DFT results

With OFR2, we obtain for Ce2N2Cl5 in Cmmm a calculated energy gap of 0.00 eV.
Calculations on Ti2PtNiSi2 in R3m (uniaxially strained by -1.2% along [11-20]) with DFT-PBEsol yield an absorption edge at α = 10 μm⁻¹ of 1.472 eV, a reflectance at 589 nm of 57.75 %, a refractive index at 589 nm of 5.509, an imaginary part of the refractive index at 589 nm of 3.129, a refractive index at 193 nm of 1.750 and an imaginary part of the refractive index at 193 nm of 2.515.
Calculations on LuAlH6 in R-3m with hybrid DFT (HSE06) yield a volume of 8.1 Å³/atom.
Calculations on CrPd2Cu in Fmmm with DFT-PBEsol (remark: doubtful: it relaxed to a cell whose proportions differ from the given one's by over 8%) yield a mean density of states in a window of roughly ±0.4 eV centred on EF of 0.796 states/eV per atom and a highest spin magnetic moment among all atomic sites of 2.720 μB.
With hybrid DFT (HSE06), we obtain for Cu2GeSe3 in Cm a mean density of states in a window of roughly ±0.4 eV centred on EF of 0.193 states/eV per atom.
With DFT-PBEsol, we obtain for Cd2HgSe3 in I4/mmm an E_f of -0.34 eV atom⁻¹.
Calculations on C5H3I2N in Fmm2 with HSE06+D3 yield a volume of 17.1 Å³/atom. In the lab, C5H3I2N (Fmm2) shows a volume of 16.30 Å³/atom (148 K, diffraction).
Calculations on Ti3MoAl8 in Cm with PET-OMat-S (machine-learned potential) yield a G_VRH of 67.35 GPa, a Young's modulus (Voigt–Reuss–Hill average) of 168.1 GPa, a Poisson's ratio (Voigt–Reuss–Hill average) of 0.248, a longitudinal wave velocity of the polycrystalline aggregate of 7.073 km/s, a transverse wave speed cT in a polycrystalline solid of 4.096 km/s and an elastic Debye temperature θD of 540.6 K.
With PET-OMat-S (machine-learned potential), we obtain for V3Co2Ga3 in P-62m a volume of 13.3 Å³/atom.
With HISS, we obtain for Ni3AgSn2Sb in Cm ((100) in-plane biaxial strain of +1.5%) a mean density of states in a window of roughly ±0.2 eV centred on EF of 0.268 states/eV per atom, a ΔE vs. the undeformed cell of 3.831 meV atom⁻¹ and a mean in-plane stress σ∥ (positive = tensile) of 2.518 GPa.
Calculations on Hf2VSi2 in P4/mbm with DFT (r2SCAN) yield a volume of 16.3 Å³/atom.
With DFT (r2SCAN), we obtain for Li2PtH6 in Fm-3m (uniaxially strained by -2% along [110]) a ΔE vs. the undeformed cell of 0.644 meV atom⁻¹ and a σ_uniaxial (tensile > 0) of -1.394 GPa.